Compound  Symmetry  System  Theory  Remark  net magnetic moment μ [μ_B/atom]  lab value
Hf2Co6C  Fm-3m  -  DFT-r2SCAN  -  0.22  -
AgAl4CoPt2  Pmmm, #47  -  DFT-HSE06  doubtful: it relaxed to a cell whose proportions differ from the given one's by over 8%  0.20  -
FePdS2  P-6m2, #187  uniaxial strain ∥ [0001]: -3%  DFT (LDA)  -  0.00  -
Fe2NiB  I-4  +3% uniaxial strain along [100]  DFT-r2SCAN  -  1.39  -
Mn2Fe5Pd  P4mm  -  DFT-PBEsol  -  1.84  -
Al3CeIn5Pd2  Cm, #8  -3% equibiaxial strain in (100)  DFT-r2SCAN  -  0.10  -
Ag2FeCuP2O8  P-4  +3% uniaxial strain along [001], other dimensions held  DFT-PBEsol  -  0.36  -
Mn3HgS2Se2  R3m  -  DFT-PBEsol  -  1.85  -
CoNi3S4  P-43m  -  optB88-vdW+SOC  -  0.17  -
wurtzite manganese(II) sulfide  -  P = 4.5 GPa  DFT-PBEsol  not the ground state  2.28  -
Ti2CoAl3  P63/mmc  -  DFT-r2SCAN  -  0.45  -
CoCu  P-3m1, #164  P = 10 GPa  DFT-PBEsol  -  0.75  -
Cr6Fe7  R-3m, #166  -  DFT-r2SCAN  doubtful  0.79  -
NpB2  P6/mmm  -  PBEsol+SOC  -  0.00  saturation moment per atom = 0.1 μB (AlB2 type, approximate, magnetization)
F3GaV  Pm-3m, #221  -  PBEsol+U  -  0.00  -
AlGa2Mn6  C2/m, #12  -  DFT-HSE06  -  2.52  -
Fe2CoCuB4  Imm2  -1.6% uniaxial strain along [100]  DFT-r2SCAN  -  0.27  -
MnRhCoSi  F-43m  -2% biaxial strain in the (001) plane  DFT (LDA)  -  1.21  -
pentavanadium octasulfide  C2/m, #12  -  DFT-PBEsol  -  0.12  -
Au2BaSe4V  I222, #23  ferromagnetic configuration  DFT-r2SCAN  -  0.13  -
D019 Fe3Ge  -  -  DFT (LDA)  -  1.46  saturation moment per atom = 1.637 μB (hexagonal DO19, 5 K, VSM magnetometry)
F6FeMn  R-3, #148  -  BLYP  not the ground state  0.93  -
MnO6Sr2W  P21/c, #14  -  DFT-r2SCAN  not the ground state  0.50  -
Ba2CoF6  I4/mmm, #139  -  DFT-HSE06  -  0.33  -
Sr3Ru2O7  I4/mmm  +2% biaxial strain in the (110) plane  r²SCAN+D3(BJ)  -  0.34  -
C4CoLi3  Immm, #71  -  r²SCAN+rVV10  -  0.04  -
MgCu2-type Fe2Zr  -  -  DFT-PBEsol  -  0.97  saturation moment per atom = 1.03 μB (MgCu2 type)
InMnPSr  P4/nmm, #129  -  DFT-HSE06  -  1.18  -
iron(II) oxide  I4/mmm, #139  cell parameters taken from FeN  rMS-RPBEl  -  0.00  -
MnPd  P4/mmm  +0.75% uniaxial strain along [001]  optB86b-vdW  -  0.00  -
AlO6RuSr2  Fm-3m, #225  -1% equibiaxial strain in (001)  DFT (LDA)  not the ground state  0.13  -
Au3Co3Sn2  P-4m2, #115  -  HISS  -  0.63  -